{"formula": "trigonal Ti4CP2N", "sg": "P-3m1", "xc": "mBEEF", "volume [Å³/atom]": 12}
{"formula": "trigonal ordered Hg0.25Zn0.75S0.25Te0.75", "sg": "P3m1", "xc": "HSE06", "volume [Å³/atom]": 28}
{"formula": "orthorhombic KNa2MgH5", "sg": "Immm", "xc": "r2SCAN", "volume [Å³/atom]": 14}
{"formula": "Ba2ZnSeO6", "sg": "Fm-3m", "xc": "PBEsol+D3(BJ)", "volume [Å³/atom]": 12}
{"formula": "tetragonal PtNi4", "sg": "I4/m", "case": "-4.5% [110] uniaxial strain", "xc": "r2SCAN", "volume [Å³/atom]": 11}
{"formula": "hexagonal Ti6SnTe2", "sg": "P-62m", "xc": "SCAN", "volume [Å³/atom]": 19}
{"formula": "triclinic GaPSSe3", "sg": "P1", "case": "+1.5% equibiaxial strain in (001)", "xc": "PET-MAD-S 1.6 (machine-learned potential)", "volume [Å³/atom]": 26}
{"formula": "A15 niobium-germanium", "case": "+1.5% [001] uniaxial strain", "xc": "OFR2", "volume [Å³/atom]": 17, "measured": "unstrained Nb3Ge (Pm-3n): volume 17.25 Å³/atom (diffraction)"}